Computed values

DFT (PBEsol) predicts that ZrGeO₄ (zirconium orthogermanate) (space group Cmmm) (remark: without LO-TO splitting) has a highest zone-center phonon frequency of 781 cm⁻¹. As measured, ZrGeO4 (I41/a) has a highest zone-centre phonon of 802 cm⁻¹ (powder, Raman spectroscopy).